DFT results

formula & symmetry & case & experimental value & functional & remark & result \\
\hline
stannite Cu2ZnSiTe4 & I-42m & - & band gap = 1.47 eV (stannite, 300 K, direct) & PBE0-1/3 & - & computed largest spacing between adjacent energy levels near the Fermi level 2.197 eV; computed energy of the lowest unoccupied state relative to the highest occupied state 2.197 eV \\
MnC2N2S2 & P-1 & neutral S vacancy, 28-atom cell & undoped MnC2N2S2 (C2/m): band gap = 4.2 eV (powder, diffuse reflectance) & LDA & - & computed largest spacing between adjacent energy levels near the Fermi level 0.843 eV; computed energy of the lowest unoccupied state relative to the highest occupied state 0.843 eV \\
Cs$_4$Au$_2$AsBi & Amm2 & neutral arsenic monovacancy ($\mathrm{V_{As}}$), 32-site supercell & - & HSE & doubtful & computed largest spacing between adjacent energy levels near the Fermi level 0.921 eV; total spin magnetic moment of the cell 1 Bohr magnetons \\
NaCaLuH$_6$ (sodium calcium lutetium hydride) & P$\bar{6}$ & neutral hydrogen monovacancy ($\mathrm{V_{H}}$) (10-fold site), 27-site supercell & - & r²SCAN & - & computed largest spacing between adjacent energy levels near the Fermi level 2.115 eV; computed energy of the lowest unoccupied state relative to the highest occupied state 1.011 eV \\
LiAg$_3$I$_4$ (lithium silver iodide) & I$\bar{4}$2m & neutral antisite lithium on the silver sublattice ($\mathrm{Li_{Ag}}$) (site 1 of 2), 32-site supercell & - & HSE & - & computed largest spacing between adjacent energy levels near the Fermi level 3.185 eV; computed energy of the lowest unoccupied state relative to the highest occupied state 3.185 eV \\
GaAl$_2$P$_2$As & Cm & - & - & WC & - & computed largest spacing between adjacent energy levels near the Fermi level 1.373 eV; computed energy of the lowest unoccupied state relative to the highest occupied state 1.373 eV \\
Cs$_2$RbAsF$_6$ & Fm$\bar{3}$m & indium-for-arsenic substitution ($\mathrm{In_{As}}$), 1/4 substitution & - & r²SCAN+rVV10 & - & computed largest spacing between adjacent energy levels near the Fermi level 4.319 eV; computed energy of the lowest unoccupied state relative to the highest occupied state 4.319 eV \\
SbAsO3 & - & sheet & - & r²SCAN & - & computed largest spacing between adjacent energy levels near the Fermi level 4.548 eV; computed energy of the lowest unoccupied state relative to the highest occupied state 4.548 eV \\